First-principles data

| Compound | Space group | System | Method | Result | expt. |
|---|---|---|---|---|---|
| c-boron nitride | - | - | DFT-PBE | Poisson's ratio (Hill average) 0.117; longitudinal speed of sound in a polycrystal 15.94 km/s; transverse speed of sound in a polycrystal 10.50 km/s; elastic Debye temperature 1888 K | Poisson's ratio 0.15 (cubic), longitudinal speed of sound 16420 m/s (zincblende, orientational average, from measured elastic moduli), transverse speed of sound 10780 m/s (zincblende, orientational average, from measured elastic moduli), Debye temperature 1700 K (zincblende) |
| rock salt barium monosulfide | Fm-3m | at a pressure of 1 GPa | DFT-PBEsol | Poisson's ratio (Hill average) 0.277; longitudinal speed of sound in a polycrystal 4.382 km/s; transverse speed of sound in a polycrystal 2.435 km/s; elastic Debye temperature 256.8 K | - |
| cesium silicofluoride | Fm-3m | - | DFT-PBEsol | Poisson's ratio (Hill average) 0.338; longitudinal speed of sound in a polycrystal 2.714 km/s; transverse speed of sound in a polycrystal 1.342 km/s; elastic Debye temperature 167.8 K | - |
| K2S | Fm-3m | - | DFT-PBEsol | Poisson's ratio (Hill average) 0.290; longitudinal speed of sound in a polycrystal 4.277 km/s; transverse speed of sound in a polycrystal 2.326 km/s; elastic Debye temperature 242.0 K | - |
| lithium fluoride | - | - | DFT-PBEsol | Poisson's ratio (Hill average) 0.209; longitudinal speed of sound in a polycrystal 7.381 km/s; transverse speed of sound in a polycrystal 4.475 km/s; elastic Debye temperature 735.6 K | Poisson's ratio 0.215 (298 K, adiabatic, Hill average of single-crystal elastic constants, ultrasonic), longitudinal speed of sound 7.203 km/s (rock salt, 297 K, adiabatic, Hill average from single-crystal constants, resonance), transverse speed of sound 4.31 km/s, Debye temperature 722 K (single crystal) |
| intermetallic W2RuPt | Pmm2 | - | DFT (r2SCAN) | Poisson's ratio (Hill average) 0.288; longitudinal speed of sound in a polycrystal 5.381 km/s; transverse speed of sound in a polycrystal 2.935 km/s; elastic Debye temperature 395.6 K | - |
| rock salt lithium bromide | Fm-3m | at a pressure of 15 GPa | DFT-PBEsol | Poisson's ratio (Hill average) 0.273; longitudinal speed of sound in a polycrystal 5.550 km/s; transverse speed of sound in a polycrystal 3.100 km/s; elastic Debye temperature 416.9 K | LiBr (Fm-3m) at ambient pressure: longitudinal speed of sound 3.621 km/s (isotropic speed); LiBr (rock salt, Fm-3m) at ambient pressure: Poisson's ratio 0.253 (295 K, Hill average of single-crystal elastic constants, ultrasonic pulse), transverse speed of sound 2.083 km/s (295 K, Hill average of single-crystal elastic constants, ultrasonic pulse), Debye temperature 250.6 K (295 K, from elastic constants, Hill average of room-temperature elastic constants) |
| half-Heusler niobium iron antimonide | - | at a pressure of 12 GPa | DFT-PBEsol | Poisson's ratio (Hill average) 0.312; longitudinal speed of sound in a polycrystal 6.314 km/s; transverse speed of sound in a polycrystal 3.302 km/s; elastic Debye temperature 435.9 K | NbFeSb (F-43m) at ambient pressure: Debye temperature 375 K (polycrystal, calorimetric, C/T vs T² fit below 11 K) |
| 3C-carborundum | - | at a pressure of 4 GPa | DFT-PBEsol | Poisson's ratio (Hill average) 0.183; longitudinal speed of sound in a polycrystal 12.24 km/s; transverse speed of sound in a polycrystal 7.621 km/s; elastic Debye temperature 1155 K | SiC (3C, F-43m) at ambient pressure: Debye temperature 1200 K (300 K); SiC (F-43m) at ambient pressure: Poisson's ratio 0.2 (chemical vapour deposited); SiC (cubic, F-43m) at ambient pressure: longitudinal speed of sound 11.2 km/s; SiC (phase not stated) at ambient pressure: transverse speed of sound 7485 m/s, or 7.485 km/s (ceramic) |
| WV2 | Fd-3m | - | DFT-PBEsol | Poisson's ratio (Hill average) 0.323; longitudinal speed of sound in a polycrystal 5.807 km/s; transverse speed of sound in a polycrystal 2.967 km/s; elastic Debye temperature 412.6 K | - |
| MgBNi3 | Pm-3m | - | DFT-PBEsol | Poisson's ratio (Hill average) 0.358; longitudinal speed of sound in a polycrystal 6.119 km/s; transverse speed of sound in a polycrystal 2.877 km/s; elastic Debye temperature 431.4 K | - |
| copper aluminium ditelluride | R-3m | - | DFT-PBEsol | Poisson's ratio (Hill average) 0.395 | - |
| cubic cadmium monosulfide | F-43m | - | DFT-PBEsol | Poisson's ratio (Hill average) 0.370; longitudinal speed of sound in a polycrystal 4.187 km/s; transverse speed of sound in a polycrystal 1.904 km/s; elastic Debye temperature 219.0 K | CdS (P63mc): Poisson's ratio 0.364 (isotropic average of measured elastic constants), longitudinal speed of sound 4.5 km/s (300 K), Debye temperature 215 K (from elastic constants, low-temperature limit, T = 0); CdS (hexagonal, point group 6mm, P63mc): transverse speed of sound 1800 m/s (single crystal, shear mode) |
| tantalum molybdenum nitride (TaMoN2) | Imm2 | - | DFT-PBEsol | Poisson's ratio (Hill average) 0.247; longitudinal speed of sound in a polycrystal 7.354 km/s; transverse speed of sound in a polycrystal 4.263 km/s; elastic Debye temperature 648.0 K | - |
| zinc telluride | - | - | DFT-PBEsol | Poisson's ratio (Hill average) 0.299; longitudinal speed of sound in a polycrystal 3.828 km/s; transverse speed of sound in a polycrystal 2.050 km/s; elastic Debye temperature 224.8 K | Poisson's ratio 0.3 (isotropic average of measured elastic constants), longitudinal speed of sound 3.8 km/s (298 K), Debye temperature 225 K (cubic, single crystal) |
| rock salt rubidium chloride | Fm-3m | at a pressure of 1 GPa | DFT-PBE | Poisson's ratio (Hill average) 0.306; longitudinal speed of sound in a polycrystal 3.278 km/s; transverse speed of sound in a polycrystal 1.733 km/s; elastic Debye temperature 175.7 K | RbCl (Fm-3m) at ambient pressure: Debye temperature 165 K (calorimetric, limit T to 0 K); RbCl (cubic, Fm-3m) at ambient pressure: Poisson's ratio 0.29 (293 K, polycrystal average from single-crystal data); RbCl (rock salt, Fm-3m) at ambient pressure: longitudinal speed of sound 3.07 km/s (300 K, Hill average of single-crystal elastic constants, ultrasonic pulse), transverse speed of sound 1.662 km/s (300 K, Hill average from single-crystal stiffnesses, ultrasonic pulse) |
| cubic dirubidium sulfide | - | - | DFT-PBEsol | Poisson's ratio (Hill average) 0.308; longitudinal speed of sound in a polycrystal 3.105 km/s; transverse speed of sound in a polycrystal 1.635 km/s; elastic Debye temperature 163.0 K | - |
| NaCl-type sodium hydride | - | at a pressure of 6 GPa | DFT-PBE | Poisson's ratio (Hill average) 0.237; longitudinal speed of sound in a polycrystal 6.947 km/s; transverse speed of sound in a polycrystal 4.076 km/s; elastic Debye temperature 591.5 K | - |
| half-Heusler VCoSn | - | - | DFT-PBEsol | Poisson's ratio (Hill average) 0.337; longitudinal speed of sound in a polycrystal 5.526 km/s; transverse speed of sound in a polycrystal 2.740 km/s; elastic Debye temperature 365.7 K | - |
| intermetallic IrCu | Pmmn | - | DFT-PBEsol | Poisson's ratio (Hill average) 0.329; longitudinal speed of sound in a polycrystal 4.773 km/s; transverse speed of sound in a polycrystal 2.407 km/s; elastic Debye temperature 341.6 K | - |
| VMoN2 | Pmm2 | - | DFT-PBEsol | Poisson's ratio (Hill average) 0.230; longitudinal speed of sound in a polycrystal 9.335 km/s; transverse speed of sound in a polycrystal 5.530 km/s; elastic Debye temperature 872.2 K | - |
| potassium sodium rhodium fluoride (K2NaRhF6) | Fm-3m | - | DFT-PBEsol | Poisson's ratio (Hill average) 0.284; longitudinal speed of sound in a polycrystal 4.706 km/s; transverse speed of sound in a polycrystal 2.584 km/s; elastic Debye temperature 351.5 K | - |
| titanium niobium nitride (Ti3NbN4) | Pm-3m | - | DFT-PBEsol | Poisson's ratio (Hill average) 0.229; longitudinal speed of sound in a polycrystal 9.622 km/s; transverse speed of sound in a polycrystal 5.702 km/s; elastic Debye temperature 883.5 K | - |
| rock salt magnesium monosulfide | Fm-3m | - | DFT (LDA) | Poisson's ratio (Hill average) 0.216; longitudinal speed of sound in a polycrystal 7.620 km/s; transverse speed of sound in a polycrystal 4.587 km/s; elastic Debye temperature 588.9 K | - |